crystal	space group	case	functional	remark	result	experimental value
MoPt2-type VPt$_{2}$(001) surface	Immm	film 12.6 angstroms in thickness	r2SCAN	doubtful: it includes the strain energy of another functional's geometry	surface energy γ 2.45 J m⁻²	-
CdZnSe$_{2}$	P3m1	point defect $\mathrm{P_{Se}}$ (next to 3 Cd and 1 Zn), 1 of 18 replaced	r2SCAN	-	cell parameter a 4.134 Å; unit-cell parameter c 6.900 Å; average distance from the impurity site to the 4 nearest atoms 2.441 Å; ΔV/V (per-atom volumes) -0.780 %	-
CaTi$_{2}$O$_{5}$(010) surface	Pmmn	film 11.8 angstroms in thickness	PBE	-	valence band maximum below the vacuum level 6.69 eV	-
corundum (Al$_{2}$O$_{3}$)	-	-	r²SCAN+rVV10	-	volume per atom 8.5 Å³ per atom	volume = 8.50 Å³/atom (diffraction)
HfTiGe$_{2}$Si$_{2}$(100) surface	C2	film 4.4 angstroms in thickness	PBE	-	surface energy γ 1.26 J m⁻²	-
LaYNb$_{2}$O$_{8}$	C2	point defect $\mathrm{Mo_{Nb}}$ (site 2 of 2), 1 of 4 replaced	PBEsol	-	substitutional energy 3.26 eV	-
GeSi$_{2}$N$_{4}$	Imma	point defect $\mathrm{C_{N}}$ (next to 1 Ge and 3 Si), 1 of 16 replaced	PBE	doubtful	cell spin magnetic moment 0.458 Bohr magnetons; largest atomic spin magnetic moment 0.122 Bohr magnetons	-
Cu2WS2Se2	Cmm2	sheet, 2 layers	optB88-vdW	doubtful	valence band maximum below the vacuum level 5.70 eV	-
In$_{2}$GaAlN$_{4}$	P2$_{1}$	point defect $\mathrm{V_{N}}^{0}$ (next to 1 Ga and 3 In), pure-element reservoirs, 32-atom supercell	PBEsol	-	E$_{f}$ 1.71 eV	-
SiCO$_{4}$	C222$_{1}$	point defect $\mathrm{Ga_{C}}$, 1 of 4 replaced	vdW-DF-cx	doubtful: it includes the strain energy of another functional's geometry	substitutional energy 0.35 eV	-
TiCuAl4	I4/mmm	Ge substituting for Al, 25% Ge	PBEsol	doubtful	DOS near E$_{F}$ (about ±0.4 eV) 0.426 states/eV per atom	-
Bi$_{2}$Sb$_{2}$S$_{3}$Te$_{3}$	-	point defect $\mathrm{V_{Te}}^{0}$ (site 2 of 3) in a sheet, 20 atoms/cell	r2SCAN	doubtful	work function 5.42 eV	-
MgTe	-	(10-10) film, about 12 Å thick, with Se for the outermost Te	PBE+D3+SOC	-	valence band maximum below the vacuum level 5.66 eV	-
corundum-type Ti2O3	R-3c	-	PBEsol	doubtful	DOS near E$_{F}$ (about ±0.2 eV) 0.410 states/eV per atom	-
VTiCN(11-20) surface	R3m	film 8.8 angstroms in thickness	vdW-DF2	-	work function 3.79 eV	-
Zr$_{2}$VCoH$_{6}$(010) surface	Amm2	film 7.2 angstroms in thickness	PBE	-	magnetic moment per atom 0.13 μB per atom	-
LiGaS$_{2}$	R3m	-	HSE06@PBE	-	calculated electronic band gap 2.08 eV	LiGaS2 (Pna21): band gap = 4.15 eV
WMo$_{2}$CrN$_{4}$	P-3m1	-	PET-OMat-S (machine-learned potential)	-	E$_{form}$ -0.44 eV per atom	-
Ru	Fm-3m	neutral N interstitial, 27-atom cell	PBEsol	-	displacement d$_{max}$ of the most displaced host atom 0.102 Å	-
HfZr2TiO8	Pmm2	-	PBE	-	crystallographic density D$_{x}$ 6.676 g/cm³; average distance from each atom to its closest neighbor 2.032 Å; cell parameter a 3.562 Å; b 3.566 Å; unit-cell parameter c 10.51 Å; mean Zr–neighbor distance (4 nearest neighbors) 2.051 Å	-
CoAl	P63/mmc	(10-10) surface, 9.3 Å film	PET-OMat-S (machine-learned potential)	doubtful: the cells may differ in a second way, such as a distortion that only some of them made, so their differences needn't come from the stated change	surface energy γ 1.08 J m⁻²	-
TaNb3Se8	-	sheet	rSCAN	-	work function 5.70 eV	-
SiSn	Imm2	point defect $\mathrm{V_{Sn}}^{0}$ (site 3 of 3), 30-atom cell, Sn-rich growth conditions	SevenNet-0 (machine-learned potential)	-	E$_{f}$ 0.34 eV	-
HfSSe	P3m1	2D form, 4 ML	PBE	-	calculated E$_{g}$^dir 1.540 eV	-
K$_{2}$NaCoF$_{6}$	F-43m	-	PBE+U	-	magnetic moment per atom 0.40 μB per atom	-
AuBr	P42/ncm	Zn substituting for Au, under -1.6% of biaxial strain in the (001) plane, 1 in 16	LDA	doubtful: the moment doesn't fit the electron count, so bands are partly filled on this k-mesh	calculated widest DOS gap near the Fermi level E$_{F}$ 0.755 eV; calculated electronic gap between occupied and empty levels 0.000 eV	-
VMo$_{3}$Te$_{8}$	Pm	point defect $\mathrm{Br_{Te}}$ (site 4 of 8), 1 of 16 replaced	r²SCAN+D3(BJ)	-	cell parameter a 6.312 Å; b 3.499 Å; unit-cell parameter c 13.61 Å; average distance from the impurity site to the 3 nearest atoms 2.550 Å; ΔV/V (per-atom volumes) 0.353 %	-
BiSbSTe$_{2}$	Cm	-	PET-OMAD-S (machine-learned potential)	-	volume per atom 30.1 Å³ per atom	-
VSnS$_{4}$	P2/m	2D form, 2 ML	LDA	-	work function 6.07 eV	-
LiCrSSe	R3m	point defect $\mathrm{Li_{i}}^{0}$, pure-element reservoirs, 28-atom supercell	WC	doubtful: it includes the strain energy of another functional's geometry	E$_{f}$ -0.07 eV	-
Na4SnO4	P-1	neutral Cu interstitial, 36-atom cell, from the pure elements	RPBE	doubtful: it includes the strain energy of another functional's geometry	E$_{f}$ 3.30 eV	-
Ge$_{2}$CO$_{2}$	I-4m2	2D form, 1L	PBE+D3(BJ)	-	calculated electronic band gap 1.71 eV	-